According to DFT (LDA), lithium zinc nitride (LiZnN) (space group F-43m) has a minimum optical phonon frequency ω_min at the Γ point (imaginary modes negative) of 355.4 cm-1.
According to DFT (PBEsol), AlGaP2 (space group R3m) has a Debye temperature from elastic wave velocities of 472.4 K.
At the DFT (r2SCAN) level, CdTi3C (space group Pm-3m) (remark: without LO-TO splitting) shows an ω_max(Γ) of 655 cm-1.
At the WC level, AlCuRh (space group F-43m) (at the lattice parameters of AgCuAl) shows a density of states within about 0.2 eV of the Fermi energy of 0.526 states/eV per atom and a mean Fermi velocity ⟨vF⟩ of 5.163 10⁵ m/s.
According to PBE+D3, strontium nitride iodide (Sr2NI) (space group R-3m) has a theoretical band gap Eg of 1.89 eV.
According to hybrid DFT (HSE06), CdKP (space group P4/nmm) has a theoretical minimum direct band gap of 1.323 eV.
As measured, AlN (P63mc) has a thermal conductivity of 180 W/(m K) (ceramic, sintered), a thermal conductivity of 285 W/(m K) (300 K) and a thermal conductivity of 285 W/(m K) (295 K). According to PET-OMAD-S (machine-learned potential), wurtzite aluminum nitride has an average lattice thermal conductivity at 300 K of 291.9 W/(m·K), a lattice thermal conductivity perpendicular to the c axis at 300 K of 298.5 W/(m·K), a c-axis lattice thermal conductivity at 300 K of 278.7 W/(m·K) and an isotopically pure lattice thermal conductivity κ_pure at 300 K, averaged over x, y and z of 292.3 W/(m·K).
In experiments on TaB2 (P6/mmm), the volume is 8.98 Å³/atom (diffraction). At the DFT (PBEsol) level, AlB2-type TaB2 (space group P6/mmm) shows a mean atomic volume of 9.0 Å3/atom.
According to HSE06@PBE, lithium metaarsenate (LiAsO3) (space group R-3c) has a theoretical band gap Eg of 4.26 eV.
According to DFT (PBEsol), Sn2Ga3Ca3GeH3 (space group R3) has a speed of sound (longitudinal, polycrystalline) of 4.537 km/s, a polycrystalline transverse sound velocity of 2.749 km/s and a Debye temperature from elastic wave velocities of 340.7 K.
At the optB88-vdW level, rock-salt TiN (space group Fm-3m) (+0.8% uniaxial strain along [111]) shows an ab-plane ρ × λ of 6.034 10⁻¹⁶ Ω m², a ρλ along the c-axis of 6.247 10⁻¹⁶ Ω m², a strain energy Es of 0.681 meV/atom and a uniaxial stress (+ tensile, − compressive) of 3.190 GPa.
At the DFT (LDA) level, InGaSb2 (space group C222) shows a density of states within about 0.2 eV of the Fermi energy of 0.391 states/eV per atom, a mean Fermi velocity ⟨vF⟩ of 10.69 10⁵ m/s, an unscreened plasma energy averaged over polarisation directions of 7.447 eV and a ⟨ρλ⟩ (orientational average) of 10.97 10⁻¹⁶ Ω m².
When Li (Im-3m) is measured, the resistivity is 8.55 μΩ cm (DC). At the DFT (r2SCAN) level, metallic lithium (Li) (space group Im-3m) shows an intrinsic resistivity at 300 K of 9.9 μΩ·cm.
At the AM05 level, NbTaN (space group P3m1) shows a density of states within about 0.2 eV of the Fermi energy of 0.385 states/eV per atom and a mean Fermi velocity ⟨vF⟩ of 6.400 10⁵ m/s.
Experimentally, Mg (P63/mmc) at ambient pressure has a volume of 23.79 Å³/atom (diffraction). At the PET-OMAD-S (machine-learned potential) level, hcp magnesium metal (pressurized to 1 GPa) shows a mean atomic volume of 21.8 Å3/atom.
At the PBE+SOC level, Cu2BrCl (space group P-4m2) (remark: doubtful: it includes the strain energy of another functional's geometry) shows an alloy formation enthalpy from the F-43m parent compounds CuBr and CuCl of 3.228 meV/atom.